First-principles data

N4PScZn2 (space group I-4); MACE-MPA-0 (machine-learned potential); elastic constant C44 84.15 GPa; ν_VRH 0.305; longitudinal wave speed cL in a polycrystal 7.152 km/s; isotropic aggregate VS 3.788 km/s; Debye characteristic temperature from elastic data 557.4 K
MgPbS2 (space group Pmc21); LDA (VWN); computed Eg^dir 2.191 eV
GaSr3 (space group P4/mmm); DFT-LDA; atomic volume 37 Å³ per atom
Bi2O6Ru (space group C2/m), -0.8% biaxial strain in the (100) plane; SevenNet-0 (machine-learned potential); E_strain 1.005 meV per atom; average in-plane stress (σxx + σyy)/2 (tensile > 0) -1.458 GPa
Hf3NiPt2Si3 (space group P3m1); DFT (PBEsol); static k value 21
IrPdSi2 (space group P4mm); DFT (r2SCAN); D(E) averaged from about 0.2 eV below to about 0.2 eV above EF 0.325 states/eV per atom; average Fermi velocity 5.846 10⁵ m/s
Nb6NiPt (space group Pm-3); r2SCAN+rVV10; atomic volume 17 Å³ per atom
orthorhombic LaTiO3 (space group Pnma), -1.6% uniaxial strain along [001]; PET-OMAD-S (machine-learned potential); atomic volume 12 Å³ per atom; vs measured: unstrained LaTiO3 (Pnma): volume 12.52 Å³/atom (diffraction)
Al2CrGe (space group I4/mmm), +5.4% shear strain between [100] and [001]; PBEsol+DMFT; largest paramagnetic-state d-shell local moment at long times 1.828 μB; largest instantaneous d-shell moment m_inst 2.570 μB
Ta4Ni (space group I4/m); r2SCAN+rVV10; computed energy gap 0.0 eV
ordered Ga0.75Al0.25N (space group Cm); SevenNet-0+D3(BJ) (machine-learned potential); atomic volume 11 Å³ per atom
C12H12S4 (space group C2/m), at 4.5 GPa; HSE06+BSE; binding energy E_bind of the lowest momentum-direct exciton 1.558 eV
As3Be4Na (space group P4/mmm); DFT (PBEsol); atomic volume 16 Å³ per atom
Co4Ni3Ru (space group Pmmm); mBEEF; D(E) averaged from about 0.2 eV below to about 0.2 eV above EF 0.849 states/eV per atom; DOS spin polarization near EF -39.07 %; maximum atom-resolved spin moment 1.998 μB
BHfZr (space group P21/m), P21/m order with 64% unlike pairs; vdW-DF3-opt1 (remark: doubtful: it includes the strain energy of another functional's geometry); relative energy vs. P2/m ordering 1.275 meV per atom
FeMn2NPd (space group P4/mmm); MS-PBEl; computed energy gap 0.0 eV
Rb4CuAu3O8 (space group Cm), at 1 GPa; hybrid DFT (HSE06) (remark: doubtful: two programs disagree under PBEsol); computed energy gap 2.5 eV
Hf2La2O7 (space group P21), on the lattice of La2Ti2O7; DFT (r2SCAN) (remark: doubtful: two programs disagree under PBEsol); harmonic mean of the directional hole effective masses 2.558 m0
Ca3Hg2As4 (space group C2/m); DFT (PBEsol); lowest optical phonon frequency at Γ (imaginary shown as negative) 45.63 1/cm
C10H6F6N2O2 (space group P-1); rVV10 (remark: doubtful); harmonic mean of the directional hole effective masses 6.627 m0
Ba2GaNbO6 (space group P4/mmm), -2.4% uniaxial strain along [100], other dimensions held; hybrid DFT (HSE06); computed energy gap 2.1 eV
B2In2N5Sc (space group R3m); DFT (PBEsol); atomic volume 11 Å³ per atom
Ca4Co3Ir3Pb2 (space group R-3m); vdW-DF; magnetic moment per atom 0.3 μ_B/atom
FeHf4Zn3 (space group P4/mmm), spins alternating (001) planes; DFT (r2SCAN); magnetic moment per atom 0.0 μ_B/atom
Li9Mg2O3Zn (space group P-3m1); DFT (PBEsol); atomic volume 13 Å³ per atom
COS (space group R3m); r2SCAN+rVV10; atomic volume 20 Å³ per atom
Xe (space group P63/mmc), at 6 GPa; DD-r2SCANH; computed Eg^dir 9.381 eV; vs measured: Xe (solid, Fm-3m) at ambient pressure: band gap 9.3 eV (55 K)
TiCo2Al2 (space group R3m), -3% uniaxial strain along [0001]; PBEsol+DMFT; largest paramagnetic-state d-shell local moment at long times 0.383 μB; largest instantaneous d-shell moment m_inst 1.644 μB; mass enhancement factor 1.555
CoMoTi2 (space group Fm-3m); DFT (r2SCAN); computed energy gap 0.0 eV
Lu (space group P63/mmc), +1.5% uniaxial strain along [11-20]; hybrid DFT (HSE06) (remark: without LO-TO splitting); maximum zone-center phonon frequency (no LO-TO splitting) 124 1/cm
Al6PtRu5 (space group Cmmm); DFT (PBEsol); computed energy gap 0.0 eV
SbScSeTe2 (space group R3m), on the lattice of SbGaSeTe2; rev-vdW-DF2; computed energy gap 0.0 eV